- Ca₂FeLaNb₂NiO₁₂Sr (Cc): r²SCAN shear modulus 75 GPa, Young's modulus 192 GPa
- K₁₂Te₂₆Ti₁₃ (R3̄): GGA-PBEsol bulk modulus 32 GPa
- MoMn (Fd-3m), (100) surface: r²SCAN surface energy 2.4 J/m2
- F₆NbZn (Pnma): r2SCAN+rVV10 formation energy -3.0 eV/atom
- CdFNaO (P4/mmm): r2SCAN+rVV10 formation energy -2.1 eV/atom
- GaGe14Sb (F-43m): r²SCAN volume 24 Å³/atom
- Fe₄GeTi₃ (P4/mmm), double counting: fixed, bands: r2scan, kelvin: 600: r2SCAN+DMFT at 600 K with a fixed double counting, paramagnetic paramagnet's gap by DMFT 0.0 eV, paramagnet's largest lasting local moment along one axis by DMFT 0.06 μB, largest instantaneous local moment along one axis by DMFT 1.59 μB
- Fe₃MnNb₂ (112̄0) surface (P6₃/mmc): r²SCAN surface energy 2.6 J/m2
- Ba₂CaRuSb₃ (P1̄): r²SCAN formation energy -0.9 eV/atom
- AlO₅Sr₂Y (P2₁/m): r²SCAN calculated band gap 4.2 eV
- MnRe₄Si₂ (Cmme), NSP calculation: r²SCAN density 15.52 g/cm³, cohesive energy 6.22 eV/atom, states at Fermi level 0.771 per eV per atom
- CaMoNiO₆ (P2₁2₁2₁): r2SCAN+U formation energy -1.8 eV/atom
- Fe2Ni2Ir (C2/m): r²SCAN formation energy -0.1 eV/atom
- Mn₄O₇S (P1): r2SCAN+U net magnetic moment 0.0 μB/atom
- Se₅Sr₃Zr (C2/m): r²SCAN density 4.32 g/cm³, energy above competing phases 29 meV/atom, cohesive energy 4.72 eV/atom
- IrO₅Sb₂ (Pc): r2SCAN+rVV10 calculated band gap 0.0 eV
- AgSbS2 (P4122): HSE calculated least direct gap 0.92 eV; vs experimental value: AgSbS2 (miargyrite, monoclinic, Cc): band gap = 1.72 eV (powder, diffuse reflectance spectroscopy)
- La₄N₇NiTi₂ (Immm): r²SCAN density 6.53 g/cm³, energy above competing phases 36 meV/atom, cohesive energy 6.02 eV/atom, states at Fermi level 0.17 per eV per atom
- Er₃Ge₄Ni₄ (Immm): r²SCAN formation energy -0.8 eV/atom
- Fe₄Mo₃O₁₄ (I4̄2m): r2SCAN+U gain of a non-collinear order over the lowest collinear one 5.3 meV per magnetic atom, gain of a non-collinear order with the crystal held 8.1 meV per magnetic atom, gain of a non-coplanar order over the lowest flat or collinear one 0.0 meV per magnetic atom, gain of the lowest order found, collinear or not, over the try's own 5.3 meV per magnetic atom, angle between the nearest spins that lie on no one line 107 °, net moment per magnetic atom with spins free to turn 1.00 μB
- ZrV2O5 (Cmc21): r2SCAN+U largest atomic moment 1.52 μB, magnetisation 0.00 T, lead of parallel spins over the best other order -4 meV per magnetic atom
- Ca₂O₆PdZr (P2₁/m): r²SCAN density 5.09 g/cm³, energy above competing phases 44 meV/atom, cohesive energy 5.70 eV/atom
- Mn3B4 (Immm): r²SCAN volume 8 Å³/atom; vs experimental value: volume = 8.24 Å³/atom (diffraction)
- cubic perovskite CoO₃Sr (Pm3̄m): r²SCAN bulk modulus 158 GPa